At the r2SCAN+U level, Ni$_{3}$Fe$_{6}$TeO$_{15}$ (R3c) shows a density of 5.67 g/cm³ and an energy above competing phases of 32 meV/atom.
At the r2SCAN+U level, Fe$_{3}$SnO$_{5}$F$_{3}$ (Pm) shows a bulk modulus of 160 GPa.
At the DFT (r2SCAN) level, MgIn$_{2}$Ga (Amm2) shows a density of 5.66 g/cm³, an energy above competing phases of 58 meV/atom, a cohesive energy of 2.39 eV/atom and a states at Fermi level of 0.33 per eV per atom.
According to r2SCAN+rVV10, 2H-niobium(IV) selenide has a theoretical excess of a free layer's least direct gap over its band gap of 1.15 eV, a depth of a free layer's highest filled level below the vacuum's of 5.61 eV, a step in the vacuum level across a free layer of 0.00 eV, a theoretical excess of a free layer's band gap over the crystal's of 0.09 eV and a net moment of a free layer of 9.6 μB per nm².
At the r2SCAN+U level, RhOF (Pmn21) shows a volume of 11.1 Å³ per atom.
According to DFT (r2SCAN), the (102) surface of Ta$_{24}$Os$_{5}$Au$_{3}$ (P4/mmm) has a surface energy of 2.60 J/m².
According to DFT (r2SCAN), Ti$_{5}$Co$_{2}$B$_{12}$ (Immm) has a volume of 8.3 Å³ per atom.
According to DFT (r2SCAN), SrGeO$_{2}$ (P2$_{1}$) has a volume of 16.4 Å³ per atom.
According to DFT (r2SCAN), plumbous fluoride (P4$_{1}$2$_{1}$2) has a density of 7.63 g/cm³, an energy above competing phases of 48 meV/atom and a cohesive energy of 4.03 eV/atom. Measurements on PbF2 (PbCl2 type, Pnma) find a cohesive energy of 244.2 kcal/mol. Measurements on PbF2 (phase not stated) find a density of 8.37 g/cm³ (293 K).
According to hybrid DFT (HSE06), La$_{2}$YRuO$_{6}$ (P2$_{1}$/c) has a theoretical least direct gap of 2.12 eV.
At the DFT (r2SCAN) level, AlB2-type TaB2 (P6/mmm) shows a shear modulus of 205.5 GPa and a Young's modulus of 507 GPa. Measurements on it find a shear modulus of 228 GPa (powder) and a Young's modulus of 550 GPa.
According to r2SCAN+rVV10, Mg$_{2}$Fe$_{2}$Se$_{5}$ (C2) has a volume of 25.1 Å³ per atom.
At the r2SCAN+rVV10 level, CoZnPF (Pnma) (remark: the magnetic order is undecided) shows a net magnetic moment of 0.00 μB per atom.
At the hybrid DFT (HSE06) level, zinc-blende lithium chloride shows a theoretical band gap of 7.45 eV. In experiments on LiCl (phase not stated), the band gap is 9.4 eV (minimum gap).
According to DFT (r2SCAN), RbFeSiO$_{4}$ (Cm) has a density of 3.46 g/cm³ and a cohesive energy of 5.45 eV/atom.
According to DFT (r2SCAN), K$_{4}$CdAsP (R3m) has a formation energy of -0.51 eV per atom.
According to DFT (r2SCAN), ThMn3Ni2 (P6/mmm) has a bulk modulus of 102 GPa.
At the r2SCAN+rVV10 level, monoclinic indium(II) selenide shows an energy to give off solid Se of 1.28 eV per Se atom.
At the DFT (r2SCAN) level, BaCu$_{3}$PSe$_{5}$ (P1) shows a formation energy of -0.64 eV per atom.
According to DFT (r2SCAN), In5AlO4 (P-1) has a net magnetic moment of 0.00 μB per atom.
At the r2SCAN+U+rVV10 level, CoAl$_{3}$O$_{4}$F$_{4}$ (Pmm2) shows a density of 3.97 g/cm³ and an energy above competing phases of 118 meV/atom.
According to a photovoltaic cell's simulation (drift-diffusion, with HSE06's gap and AMSET on r2SCAN's bands), BaCu$_{2}$S$_{2}$ (I4$_{1}$/amd) (light: 405, lifetime: 1, gap: HSE06, bands: semilocal) has a cell efficiency under the laser at 405 nm of 58.5 % and an open-circuit voltage under the laser at 405 nm of 2.19 V.
At the DFT (r2SCAN) level, SrFe$_{6}$Sb (P$\bar{1}$) shows a density of 6.34 g/cm³, an energy above competing phases of 68 meV/atom, a cohesive energy of 4.27 eV/atom and a states at Fermi level of 0.56 per eV per atom.
According to r2SCAN+U, iron(III) titanate (Pm) has a formation energy of -2.15 eV per atom. Experimentally, Fe2TiO5 (pseudobrookite, Cmcm) has a formation enthalpy of -1753.5 kJ/mol (298 K).